Compound; Space group; System; Theory; Remark; Net magnetic moment [μB per atom]; measured
ReWS3Se; P3m1, No. 156; -; r2SCAN; -; 0.1; -
GaNiAg2F7; Imma, No. 74; -; PBE+U; -; 0.0; -
Mn2P2S3Se3; Cm, No. 8; under biaxial strain of -1% in the (001) plane; LDA+U; -; 0.0; -
NiCo4Fe3; Amm2, No. 38; -; rSCAN; -; 2.0; -
MnNaO2; P-1, No. 2; +1% strain along the [001] axis, no transverse cell relaxation; PBE; -; 0.0; -
Co5Gd; P6/mmm, No. 191; -4.5% strain along the [0001] axis, no transverse cell relaxation; WC; -; 2.3; unstrained Co5Gd (P6/mmm): saturation moment per atom 0.217 μB
Mn6PbGaC2; P4/mmm; -; r2SCAN; -; 1.8; -
BaSrTiRuO6; P4mm; -2.25% biaxial strain in the (110) plane; vdW-DF2; doubtful; 0.0; -
β-MnO2; P42/mnm, No. 136; under biaxial strain of -1.2% in the (001) plane; PW91; -; 0.0; -
MnCr2S4; C2/m; +2.4% uniaxial strain along [010], other dimensions held; revTPSS; -; 0.1; unstrained MnCr2S4 (Fd-3m): saturation moment per atom 0.1757 μB (single crystal, 1.8 K, SQUID magnetometry)
Mn2SeTe; -; sheet; LDA; -; 0.6; -
NiPtRh2; P3m1, No. 156; -; LDA; -; 0.2; -
CrO2; Pnma; spins alternating (010) planes; r2SCAN; -; 0.0; CrO2 (P42/mnm): saturation moment per atom 0.67 μB (approximate)
VNBr; -; free-standing 2D crystal, using the NbNBr cell parameters; PBE; -; 0.3; -
Ti2VHfO8; Pmm2, No. 25; -; PBEsol; -; 0.1; -
MoK3F6; Fm-3m, No. 225; at 5 GPa; PBE; -; 0.3; -
CrCuO2; C2/m, No. 12; at 20 GPa; PBEsol; -; 0.0; -
SbInNi2O6; R3; +3% biaxial strain in the (0001) plane; HSE03; -; 0.0; -
MnTiO3F2; P21/m, No. 11; -; r2SCAN; -; 0.4; -
Pd3CoGe2; Amm2, No. 38; -; PBEsol; -; 0.3; -
CoAgBr2; R3m; -; PBE; -; 0.5; -
FeMo2LuO8; P1, No. 1; -; PBE+U; -; 0.4; -
Mn2PtPd5; P4/mmm; on the lattice of Mn2PtNi5; PBEsol; -; 1.0; -
FeNaKF4; I4mm, No. 107; at 9 GPa; PBEsol; -; 0.0; -
Pt6CoMn; P4mm, No. 99; uniaxial strain ∥ [100]: +0.5%; PBEsol; -; 0.0; -
VO2; I41/a; on the lattice of NbO2; HSEsol; -; 0.3; -
VNbO4; Cmmm; +1% biaxial strain in the (010) plane; PBE; -; 0.3; -
BiVSe4; P-6m2; +0.5% biaxial strain in the (0001) plane; PBE+D3(BJ); -; 0.2; -
PdMn; R-3m, No. 166; -; PBE; not the ground state; 2.1; -
FeCo2CSn; P4/mmm, No. 123; sheared by +3.38% between the [001] and [110] axes; revTPSS; -; 0.6; -
Mn3FeGe2O8; Imma; -; PBE+U; -; 0.1; -
NiNa2SiO4; Pc, No. 7; -; r2SCAN; -; 0.2; -